Simulation summary

Calculations on NaLiZn3Te4 in P-43m with rSCAN yield a volume of 27.6 Å³/atom. In the lab, Ca2CuO2Cl2 (I4/mmm) shows a volume of 15.99 Å³/atom (diffraction). With PBEsol, we obtain for tetragonal Ca$_2$CuO$_2$Cl$_2$ in No. 139 a volume of 15.6 Å³/atom. When In (I4/mmm) is measured, the volume is 26.14 Å³/atom (diffraction). Calculations on cubic In in No. 229 with PBEsol yield a volume of 25.9 Å³/atom. With PBEsol, we obtain for tetragonal Si$_2$SnGe in No. 115 a volume of 24.0 Å³/atom. Calculations on monoclinic Ge$_3$Si$_3$N$_8$ in No. 6 with PBEsol yield a volume of 11.5 Å³/atom. With PBEsol+U, we obtain for tetragonal HfZrGe$_2$O$_8$ in No. 89 a volume of 10.2 Å³/atom. Experiment gives InN (P63mc) a volume of 15.39 Å³/atom (diffraction). Calculations on wurtzite InN in P63mc with MACE-MPA-0 (machine-learned potential) yield a volume of 16.2 Å³/atom. Measurements on RbH (Fm-3m) find a volume of 27.50 Å³/atom (diffraction). With PET-OMAD-S (machine-learned potential), we obtain for rock-salt RbH in Fm-3m a volume of 26.1 Å³/atom. Calculations on monoclinic Cs$_4$LiAgV$_2$O$_8$ in No. 8 with PBEsol yield a volume of 19.3 Å³/atom. Calculations on orthorhombic FeCoB (iron cobalt boride) in No. 46 with PBEsol yield a volume of 8.6 Å³/atom. Calculations on orthorhombic In$_2$VPO$_8$ in No. 38 with CHGNet 0.3.0 (machine-learned potential) yield a volume of 13.4 Å³/atom. Experimentally, AlAs (F-43m) has a volume of 22.67 Å³/atom (diffraction). With PBE, we obtain for AlAs (aluminum arsenide) a volume of 23.6 Å³/atom. Calculations on tetragonal HfZrSiGeO$_8$ in No. 82 with MACE-MPA-0+D3(BJ) (machine-learned potential) yield a volume of 10.2 Å³/atom. Calculations on hexagonal WTiC$_2$ (tungsten titanium carbide) in No. 187 with PBEsol yield a volume of 11.7 Å³/atom. With MS2, we obtain for tetragonal SnSiGe$_2$ in No. 115 a volume of 24.6 Å³/atom. Calculations on monoclinic MnCoGe$_2$ (manganese cobalt germanide) in No. 12 with MACE-MPA-0 (machine-learned potential) yield a volume of 13.6 Å³/atom. Calculations on ScZnInO4 in R3m with PBEsol yield a volume of 12.5 Å³/atom. Calculations on zinc-blende SiGe with LDA yield a volume of 20.9 Å³/atom. With PET-OMat-S (machine-learned potential), we obtain for trigonal ZrSiC$_2$ in No. 156 a volume of 13.5 Å³/atom. In experiments on CdIn2O4 (Fd-3m), the volume is 13.75 Å³/atom (diffraction). Calculations on cubic spinel CdIn$_2$O$_4$ with PBE yield a volume of 14.5 Å³/atom. Calculations on trigonal intermetallic La$_2$MgIn$_9$ in No. 164 with r²SCAN yield a volume of 26.4 Å³/atom. With LDA, we obtain for Si4CGe3 in Cm a volume of 17.6 Å³/atom. With PBEsol, we obtain for CoNiGeSi in P21/m a volume of 12.3 Å³/atom. With Stillinger-Weber (force field), we obtain for triclinic Zn$_6$SeTe$_5$ in No. 1 a volume of 27.4 Å³/atom.